DFT results

| compound | space group | case | method | remark | result | observed |
|---|---|---|---|---|---|---|
| cubic SrSnO3 | Pm-3m | - | PBE | - | mean atomic volume 13.8 Å3/atom | SrSnO3 (Pnma): volume = 13.13 Å³/atom (diffraction) |
| SnSi₂Ge₃ | P3m1 | substitutional B impurity at the Si site (site 2 of 2), 1 in 8 | LDA | - | ΔE_sub 0.93 eV | - |
| HfZrO₄(010) slab | Pc | 5.0 Å film | PBE+rVV10L | - | IP 7.23 eV | - |
| phenacite-type Ge₃N₄(0001) slab | - | 7.7 Å film | PBE+D3(BJ) | - | IP 5.88 eV | - |
| TaGe2 | P6222 | (0001) surface, 11.3 Å film | PBE | - | mean nearest-neighbour (NN) spacing 2.617 angstrom; vertical distance between the film's topmost and bottommost nuclei 9.521 angstrom; minimum distance between any two atoms 2.568 angstrom | - |
| diamond cubic Si | - | - | CHGNet 0.3.0 (machine-learned potential) | - | mean atomic volume 20.4 Å3/atom | volume = 20.02 Å³/atom (diffraction) |
| perovskite KMgF₃ | Pm-3m | neutral interstitial O atom, 40-atom cell, from the pure elements | PBEsol | - | E_form 3.43 eV | - |
| ZrN | Immm | substitutional Hf impurity at the Zr site, under +3% of biaxial strain in the (110) plane, 25% Hf | PBEsol | - | unit-cell edge length a 3.141 angstrom; b-axis lattice constant 3.315 angstrom; c-axis length 4.689 angstrom; ⟨d⟩ from the doped site to its 6 NNs 2.291 angstrom; relative change in volume per atom -0.401 % | - |
| Cd6S5Se | P-3m1 | As substituting for S (site 2 of 3), 1 in 15 | PBEsol | doubtful | density of states N(E) averaged over approximately EF ± 0.4 eV 0.196 states/eV per atom | - |
| Sb₂SeS₂ | Pnma | - | MACE-MPA-0+D3(BJ) (machine-learned potential) | - | mean atomic volume 25.1 Å3/atom | - |
| SrCu₂O₃(100) slab | Pmmn | 6.0 Å film | r²SCAN | doubtful | work function Φ 3.95 eV | - |
| Ga4Al2As5P | P1 | - | GFN1-xTB (tight binding) | - | mean atomic volume 22.9 Å3/atom | - |